Q: What does v2-sregTM give for Sc2TiMnAu8 (I4/mmm)?
A: The magnetization M is 0.37 μ_B/atom.

Q: What does HSE give for cinnabar CdTe (P3121)?
A: The computed smallest valence-to-conduction band gap at the same k-point is 1.015 eV.
Experiment gives CdTe (zincblende, F-43m) a band gap of 1.56 eV (300 K).

Q: What does MACE-MPA-0 (machine-learned potential) give for L12 Fe$_3$Pt (+1.5% biaxial strain in the (111) plane)?
A: The average volume per atom is 13.3 Å3/atom.
In experiments on unstrained Fe3Pt (Pm-3m), the volume is 12.97 Å³/atom (diffraction).

Task: estimate the r2SCAN+SOC result for intermetallic SrMgPd$_2$ (R$\bar{3}$m, rhombohedral).
Answer: heat of formation -0.59 eV atom⁻¹

Q: What does HSE give for Co$_2$Ir$_2$Sb$_4$TeSe$_3$ (P1, triclinic)?
A: The average nearest-neighbor distance around Co (CN = 6) is 2.516 Å.

Q: What does r²SCAN give for AgGaTe$_2$ (silver gallium telluride) (R$\bar{3}$m, rhombohedral) (on the lattice of InGaTe2)?
A: The mean distance to the closest neighbouring atom is 3.005 Å and the mean Ag-site bond distance (CN = 6) is 3.075 Å.

Task: estimate the MS0 result for CrAu5 (Pmmm).
Answer: heat of formation -0.07 eV atom⁻¹

Task: estimate the optB88-vdW result for lutetium gold germanide (LuAuGe) (P6$_3$mc, hexagonal) (-1% uniaxial strain along [1-100]).
Answer: electronic density of states near the Fermi level (within about 0.2 eV) 0.189 states/eV per atom

Task: estimate the GGA-PBEsol result for Ti2CN (I41/amd).
Answer: bulk resistivity at room temperature 13.4 μΩ-cm

Q: What does PET-MAD-S 1.6 (machine-learned potential) give for ordered Sc$_{0.6}$Ga$_{0.4}$N (C2/m, monoclinic)?
A: The average volume per atom is 10.6 Å3/atom.

Q: What does r²SCAN give for yttrium niobium selenide (YNbSe$_4$) (I4$_1$/a, tetragonal)?
A: The average volume per atom is 26.5 Å3/atom.

Q: What does GGA-PBEsol give for scheelite-type strontium molybdate?
A: The max. Γ phonon freq. (computed cell) is 881.4 cm⁻¹.

Q: What does GGA-PBEsol give for Ba$_4$As$_2$BrI (R$\bar{3}$m, rhombohedral) (remark: without LO-TO splitting)?
A: The maximum zone-center phonon frequency (no LO-TO splitting) is 163 cm⁻¹.

Task: estimate the optB88-vdW result for HfV2Si6 (C222).
Answer: average volume per atom 14.2 Å3/atom

Q: What does HSE give for strontium mercury germanide (Sr$_2$HgGe) (I4/mmm, tetragonal)?
A: The computed band-gap energy is 0.25 eV.

Q: What does r2SCAN+rVV10 give for vanadium tungsten nitride (VWN) (P31m, trigonal)?
A: The average volume per atom is 11.3 Å3/atom.